Simulation summary

We ran DFT-HSE06 on Cu2Ti3Nb2O12 (P-1) (remark: without LO-TO splitting) and found that its highest-frequency Γ mode without LO–TO splitting is 953 cm⁻¹. We ran HSEsol on AgHg3Cl3 (P4/mmm) (remark: without LO-TO splitting) and found that its highest-frequency Γ mode without LO–TO splitting is 283 cm⁻¹. We ran PBE0 on SrAcGaTiO6 (P42/mmc) (remark: without LO-TO splitting) and found that its highest-frequency Γ mode without LO–TO splitting is 811 cm⁻¹. When TiWO5 (P-1) is calculated with r2SCANh (remark: without LO-TO splitting), the highest-frequency Γ mode without LO–TO splitting is 990 cm⁻¹. We ran DFT-r2SCAN on InRhO3 (R-3) (remark: without LO-TO splitting) and found that its highest-frequency Γ mode without LO–TO splitting is 635 cm⁻¹. We ran r2SCAN+U on ScMo(BO3)2 (R-3) (remark: without LO-TO splitting) and found that its highest-frequency Γ mode without LO–TO splitting is 1250 cm⁻¹. We ran r2SCANh on Mg5WC4 (Pmmn) (remark: without LO-TO splitting) and found that its highest-frequency Γ mode without LO–TO splitting is 848 cm⁻¹. We ran r2SCANh on HgTi2O5 (P-1) (remark: without LO-TO splitting) and found that its highest-frequency Γ mode without LO–TO splitting is 878 cm⁻¹. When Zn(OH)2·H2O (R3) is calculated with DFT-r2SCAN (remark: without LO-TO splitting), the highest-frequency Γ mode without LO–TO splitting is 3722 cm⁻¹. We ran HSEsol on SiB4Se4 (I-4) (remark: without LO-TO splitting) and found that its highest-frequency Γ mode without LO–TO splitting is 755 cm⁻¹. When AgVO3 (Pm) is calculated with r2SCAN+U (remark: without LO-TO splitting), the highest-frequency Γ mode without LO–TO splitting is 860 cm⁻¹. When AgVO3 (C2/c) is measured, the highest zone-centre phonon is 930 cm⁻¹ (powder, ATR-FTIR). When chalcopyrite CdSiAs2 is calculated with DFT-r2SCAN (remark: without LO-TO splitting), the highest-frequency Γ mode without LO–TO splitting is 386 cm⁻¹. We ran r2SCANh on ZnWNF5 (P4) (remark: without LO-TO splitting) and found that its highest-frequency Γ mode without LO–TO splitting is 1037 cm⁻¹. When Ca4HfTi3Si4O20 (P-1) is calculated with PBE0 (remark: without LO-TO splitting), the highest-frequency Γ mode without LO–TO splitting is 1041 cm⁻¹. We ran r2SCAN+U+rVV10 on Cu(BF4)F (Pnma) (remark: without LO-TO splitting) and found that its highest-frequency Γ mode without LO–TO splitting is 1109 cm⁻¹. When AgIr2S4 (C2/m) is calculated with DFT-HSE06 (remark: without LO-TO splitting), the highest-frequency Γ mode without LO–TO splitting is 431 cm⁻¹. We ran r2SCAN+U on Na14Cu7Ti5Sn2O28 (P-1) (remark: without LO-TO splitting) and found that its highest-frequency Γ mode without LO–TO splitting is 660 cm⁻¹. When BaMg3GeN4 (Cm) is calculated with DFT-r2SCAN (remark: without LO-TO splitting), the highest-frequency Γ mode without LO–TO splitting is 739 cm⁻¹. When CuBe2BS4 (Pmn21) is calculated with DFT-PBEsol (remark: without LO-TO splitting), the highest-frequency Γ mode without LO–TO splitting is 690 cm⁻¹. When HBO2 (Cc) is calculated with DFT-r2SCAN (remark: without LO-TO splitting), the highest-frequency Γ mode without LO–TO splitting is 3193 cm⁻¹. We ran r2SCAN+U on Li5Cu3Ti4O12 (C2/m) (remark: without LO-TO splitting) and found that its highest-frequency Γ mode without LO–TO splitting is 758 cm⁻¹. When Tl2BaO4 (I4/m) is calculated with r2SCANh (remark: without LO-TO splitting), the highest-frequency Γ mode without LO–TO splitting is 636 cm⁻¹. When Li2Pb2O3 (I213) is calculated with DFT-HSE06 (remark: without LO-TO splitting), the highest-frequency Γ mode without LO–TO splitting is 485 cm⁻¹. We ran DFT-r2SCAN on Al2Ti3Si2O13 (P31m) (remark: without LO-TO splitting) and found that its highest-frequency Γ mode without LO–TO splitting is 1228 cm⁻¹. We ran DFT-r2SCAN on RaLa4Ti4O15 (P-3c1) (remark: without LO-TO splitting) and found that its highest-frequency Γ mode without LO–TO splitting is 749 cm⁻¹. We ran r2SCANh on ZnWO3F2 (C2/m) (remark: without LO-TO splitting) and found that its highest-frequency Γ mode without LO–TO splitting is 1043 cm⁻¹. When LiAl(CN2)2 (Pbcn) is calculated with B3LYP (remark: without LO-TO splitting), the highest-frequency Γ mode without LO–TO splitting is 2318 cm⁻¹. We ran DFT-r2SCAN on SrBeAl(BO3)2F (R3) (remark: without LO-TO splitting) and found that its highest-frequency Γ mode without LO–TO splitting is 1292 cm⁻¹. We ran DFT-r2SCAN on Ba13La2Ti16O48 (R3m) (remark: without LO-TO splitting) and found that its highest-frequency Γ mode without LO–TO splitting is 802 cm⁻¹. When HfGeS4 (Pnma) is calculated with HSEsol (remark: without LO-TO splitting), the highest-frequency Γ mode without LO–TO splitting is 453 cm⁻¹. We ran DFT-r2SCAN on SrB2O4 (Pccn) (remark: without LO-TO splitting) and found that its highest-frequency Γ mode without LO–TO splitting is 1429 cm⁻¹. When Ba2LuTaO6 (Fm-3m) is calculated with PBE0 (remark: without LO-TO splitting), the highest-frequency Γ mode without LO–TO splitting is 838 cm⁻¹.